With LDA, we obtain for In2PAs (space group I-42d, no. 122) (+1% [001] uniaxial strain) a mean atomic volume of 26.3 Å³/atom.
Calculations on CuSe (space group P42/mmc, no. 131) with PBEsol yield a mean atomic volume of 20.8 Å³/atom. Measurements on CuSe (P63/mmc) find a volume of 19.31 Å³/atom (diffraction).
With PET-OMAD-S (machine-learned potential), we obtain for KCd4P3 (space group R-3m) (+1.5% biaxial strain in the (0001) plane) a mean atomic volume of 24.2 Å³/atom. As measured, unstrained KCd4P3 (R-3m) has a volume of 24.20 Å³/atom (200 K, diffraction).
With rigid-ion Morse (force field), we obtain for Zn2SnSiO6 (space group R3, no. 146) a mean atomic volume of 10.1 Å³/atom.
Calculations on MgCdCu4Si2Se8 (space group Pm, no. 6) with PET-OMat-S+D3(BJ) (machine-learned potential) yield a mean atomic volume of 21.8 Å³/atom.
Calculations on Sr3GeS (space group P3m1, no. 156) (under biaxial strain of +2% in the (0001) plane) with PBEsol yield a mean atomic volume of 35.4 Å³/atom.
Calculations on NaBaZrBiO6 (space group P42/mmc, no. 131) with PBE yield a mean atomic volume of 14.9 Å³/atom.
Calculations on SnSiO4 (space group P21, no. 4) (under an applied pressure of 6 GPa) with rigid-ion Morse (force field) yield a mean atomic volume of 11.1 Å³/atom.
With LDA, we obtain for wurtzite BP a mean atomic volume of 11.3 Å³/atom. Experiment gives BP (F-43m) a volume of 11.68 Å³/atom (diffraction).
Calculations on AgCrS2 (space group R3m, no. 160) (+1.5% [1-100] uniaxial strain) with PBEsol yield a mean atomic volume of 17.5 Å³/atom. As measured, unstrained AgCrS2 (R3m) has a volume of 17.93 Å³/atom (4 K, diffraction).
Calculations on Ba3Al2Sn2 (space group Immm, no. 71) (under biaxial strain of +2.4% in the (001) plane) with r²SCAN yield a mean atomic volume of 37.2 Å³/atom. In the lab, unstrained Ba3Al2Sn2 (Immm) shows a volume of 35.41 Å³/atom (diffraction).
Calculations on Hf2TiS3Se3 (space group Cm) (+0.75% biaxial strain in the (001) plane) with rev-vdW-DF2 yield a mean atomic volume of 22.7 Å³/atom.
Calculations on CrB2 (space group P63/mmc, no. 194) (under an applied pressure of 8 GPa) with PET-OMat-S (machine-learned potential) yield a mean atomic volume of 7.6 Å³/atom. As measured, CrB2 (P6/mmm) at ambient pressure has a volume of 7.82 Å³/atom (diffraction).
Calculations on Ge3Si3N8 (space group Pm, no. 6) (+0.5% [001] uniaxial strain) with MACE-MPA-0 (machine-learned potential) yield a mean atomic volume of 11.6 Å³/atom.
With PET-OMat-S (machine-learned potential), we obtain for Cd4MnS5 (space group R3m, no. 160) (under biaxial strain of -3% in the (0001) plane) a mean atomic volume of 24.4 Å³/atom.
With MACE-MPA-0 (machine-learned potential), we obtain for Nb2O5 (space group Pmm2) a mean atomic volume of 13.1 Å³/atom. In experiments on Nb2O5 (C2/c), the volume is 11.91 Å³/atom (diffraction).